Calculated properties

[vdW-DF2] CdHg2Zn2Se5 (space group I-4m2), (001) in-plane biaxial strain of +2%, no out-of-plane cell relaxation: calculated band gap = 0.00 eV
[PBEsol+DMFT] IrCo2Ga3 (space group P4/mmm): maximum long-time d-shell magnetic moment in the paramagnetic phase = 0.270 μB, maximum instantaneous local moment of a d shell = 1.383 μB, quasiparticle mass enhancement = 1.527
[LDA] Ca3Al (space group Pm-3m): volume per atom = 30.2 Å³/atom
[PBEsol] Be4TeO3 (space group P-43m): formation enthalpy = -1.47 eV/atom
[r2SCAN+rVV10] NiSnF6 (space group R-3): volume per atom = 12.3 Å³/atom; vs experimental value: volume 13.18 Å³/atom (diffraction)
[PBEsol] TaMo2AlB8 (space group P6/mmm): room-temperature resistivity = 28.2 micro-ohm cm
[r2SCAN] CaPtN (space group P42/mmc), +4.5% biaxial strain in the (110) plane, other dimensions held: electronic density of states near the Fermi level (within about 0.2 eV) = 0.310 states/eV per atom, ΔE vs. the undeformed cell = 44.26 meV/atom, mean in-plane normal stress in the tension-positive convention = 8.523 GPa
[PBEsol on HSE06 bands + spin-orbit coupling] YInAl2N4 (space group I-4), +4.5% biaxial strain in the (001) plane: orientation-averaged electron mobility at room temperature = 449.9 cm2/V·s, electron mobility at room temperature averaged over directions in the strained plane = 490.3 cm2/V·s, out-of-plane electron mobility at room temperature under in-plane strain = 369.2 cm2/V·s, hole mobility at room temperature averaged over x, y and z = 21.48 cm2/V·s, hole mobility at room temperature averaged over directions in the strained plane = 22.22 cm2/V·s, component of the hole mobility tensor normal to the strained plane at room temperature = 20.02 cm2/V·s
[PET-OMAD-S+D3(BJ) (machine-learned potential)] MgZn4S4Se (space group R3m): formation enthalpy = -0.93 eV/atom
[HSE06] KLaO2 (space group P6_3/mmc): formation enthalpy = -2.69 eV/atom
[LMBJ] HfSn2GeO8 (space group Cmm2): CBM effective mass = 0.38 m0
[PBEsol] CdIn2PbCl6 (space group R3): hole effective mass (harmonic mean over directions) = 3.108 m0, Voigt–Reuss–Hill shear modulus = 5.77 GPa, Hill Young's modulus E_H = 16.04 GPa, c11 = 38.93 GPa, c12 = 29.57 GPa